Task: estimate the PET-OMAD-S (machine-learned potential) result for trigonal TaSiC2 in P3m1.
Answer: ΔH_f 0.09 eV/atom

Task: estimate the DFT-LDA result for InGaSe2 in R3m.
Answer: lowest Γ-point phonon frequency excluding acoustic modes (imaginary reported as negative) 45.56 cm^-1

Task: estimate the GGA-PBE result for orthorhombic Sc5In3N8 in Pmm2 (uniaxial [010] strain of +1.6%).
Answer: average volume per atom 12.2 Å3/atom

Task: estimate the GGA-PBEsol result for NiAs-type NiTe in P63/mmc (-1% biaxial strain in the (0001) plane).
Answer: unit cell dimension a 3.932 Å, lattice constant c 5.231 Å, ρ 8.832 g/cc, nearest-neighbor distance averaged over all atoms 2.618 Å, distance from tellurium to the closest atom in its first coordination shell 2.620 Å and maximum first-shell bond length around tellurium 2.620 Å
Experiment gives unstrained NiTe (NiAs type, P63/mmc) a = 3.98, c = 5.38 Å (X-ray diffraction) and a density of 8.5 g/cm³ (X-ray density, X-ray powder diffraction).

Task: estimate the CHGNet 0.3.0 (machine-learned potential) result for T′-phase La2CuO4.
Answer: average volume per atom 14.6 Å3/atom
In the lab, La2CuO4 (Cmce) shows a volume of 13.63 Å³/atom (diffraction).

Q: What does GGA-PBEsol give for tetragonal ScNO4 in I-4 (remark: doubtful)?
A: The lattice constant c is 4.470 Å.

Task: estimate the GGA-PBEsol result for a 2D sheet of Ga4TeSe2S (remark: doubtful).
Answer: CBM depth below vacuum 3.82 eV

Task: estimate the WC result for tetragonal SrCuSnO4 in I4mm (remark: doubtful).
Answer: density of states within about 0.2 eV of the Fermi energy 0.118 states/eV per atom

Task: estimate the GGA-PBEsol result for monoclinic SnMgGe2N4 in Cm (-2.4% (001) biaxial strain).
Answer: maximum first-shell bond length around nitrogen 2.047 Å and (001) out-of-plane strain 1.623 %

Q: What does PBE+D3(BJ) give for orthorhombic CdGa2As2 in Cmmm (P = 4 GPa)?
A: The average volume per atom is 19.2 Å3/atom.

Task: estimate the PET-OMat-S (machine-learned potential) result for tetragonal MnCo7 in P4/mmm.
Answer: bulk modulus B_0 118 GPa

Task: estimate the PBE+D3(BJ) result for orthorhombic AgGaTe2 in Aem2.
Answer: computed E_g 0.00 eV
Experiment gives AgGaTe2 (chalcopyrite, I-42d) a band gap of 1.32 eV (direct).

Task: estimate the GGA-PBE result for Ge3Si3N8 in C2 (-1.2% uniaxial strain along [001]).
Answer: computed E_g 3.15 eV

Task: estimate the PET-OMat-S (machine-learned potential) result for trigonal GaB3N2P2 in P3m1.
Answer: VRH shear modulus G 120.7 GPa, polycrystalline Young's modulus (Hill) 294.1 GPa, elastic constant C11 316.4 GPa, elastic constant C12 126.6 GPa, elastic constant C13 48.29 GPa and elastic constant C33 493.5 GPa

Task: estimate the DFT-LDA result for rock-salt GeS in Fm-3m (at 10 GPa).
Answer: average volume per atom 16.6 Å3/atom
Experimentally, GeS (Pnma) at ambient pressure has a volume of 20.48 Å³/atom (diffraction).

Q: What does SevenNet-l3i5 (machine-learned potential) give for ZnO in P42/mnm (at 3 GPa) (remark: without LO-TO splitting)?
A: The maximum zone-center phonon frequency (no LO-TO splitting) is 557 cm^-1.
Measurements on ZnO (P63mc) at ambient pressure find a highest zone-centre phonon of 551.7 cm⁻¹ (single crystal, 10 K, inelastic neutron scattering).